Simulation summary

With LDA, we obtain for CaAuB in P-6m2 a calculated band gap of 0.00 eV.
Calculations on Ge3S2SeTe3 in R3 (in the unit cell of Hf3S2SeTe3) with HISS yield a calculated band gap of 0.00 eV.
Calculations on Mg2Be2SeTe3 in P-4m2 with HSE06 yield a calculated band gap of 2.77 eV.
Calculations on Pt5Si in P-1 with HSE06 yield a calculated band gap of 0.00 eV.
With HSE06, we obtain for Cs3TaS2Se2 in Fmm2 (+1% biaxial strain in the (001) plane) a calculated band gap of 3.40 eV.
With rMGGAC, we obtain for PtHfSSe3 in P3m1 ((0001) plane strained biaxially by +3%) a calculated band gap of 0.84 eV.
With r²SCAN0+SOC, we obtain for Cd4S2SeTe in R3m (-0.75% strain applied along the [1-100] axis) a calculated band gap of 1.34 eV.
With PBEsol, we obtain for Na2SiGeH6 in Pm a calculated band gap of 2.09 eV.
With SCAN0, we obtain for wurtzite BeS in P63mc (-0.75% biaxial strain in the (11-20) plane) a calculated band gap of 5.51 eV. In the lab, unstrained BeS (F-43m) shows a band gap of 5.5 eV.
Calculations on AgYSe2 in C2/m ((010) plane strained biaxially by -0.5%) with HSE06 yield a calculated band gap of 2.60 eV.
With v2-sregTM, we obtain for powellite (calcium molybdenum oxide) ((110) plane strained biaxially by +2%) a calculated band gap of 3.51 eV. In the lab, unstrained CaMoO4 (I41/a) shows a band gap of 4.76 eV (single crystal, optical absorption edge).
With TM, we obtain for TaPt2 in Immm (+1.2% shear strain between [100] and [010]) a calculated band gap of 0.00 eV.
Calculations on dihafnium silicide in I4/mcm with LDA yield a calculated band gap of 0.00 eV.
With r2SCAN, we obtain for WPd3 in I4/mmm a calculated band gap of 0.00 eV.
With DD-r²SCANH, we obtain for zirconium(IV) selenide in I-42d a calculated band gap of 2.84 eV. In experiments on ZrSe2 (P-3m1), the band gap is 1.12 eV (single crystal, optical absorption).
Calculations on CsGeO6I in P312 (in the unit cell of RbGeO6I) with PBE0 yield a calculated band gap of 5.37 eV.
With GW (G0W0@r²SCAN), we obtain for AlScZnSe3Te in P1 (in the unit cell of ZnGaAlSe3Te) a calculated band gap of 2.75 eV.
With PBEsol, we obtain for AlIn3P3As in Amm2 a calculated band gap of 0.86 eV.
With DD-RSH-CAM, we obtain for SnFBr in P21/m a calculated band gap of 3.55 eV.
With PBEsol, we obtain for AlIn2BN4 in I-4 (-1% strain applied along the [110] axis) a calculated band gap of 1.46 eV.
Calculations on RbYS2 in P-3m1 with SOGGA yield a calculated band gap of 2.22 eV. Experiment gives RbYS2 (R-3m) a band gap of 4.04 eV (doped, band edge in photoluminescence excitation).
Calculations on ZnAu3 in Cmmm (in the unit cell of Au3Ag) with HSE03 yield a calculated band gap of 0.00 eV.
Calculations on manganese diboride in P6_3/mmc with HSE06 yield a calculated band gap of 0.00 eV. When MnB2 (P6/mmm) is measured, the band gap is 0 eV (a metal, no gap).
With HSE06, we obtain for ZnLi3 in P6_3/mmc a calculated band gap of 0.00 eV.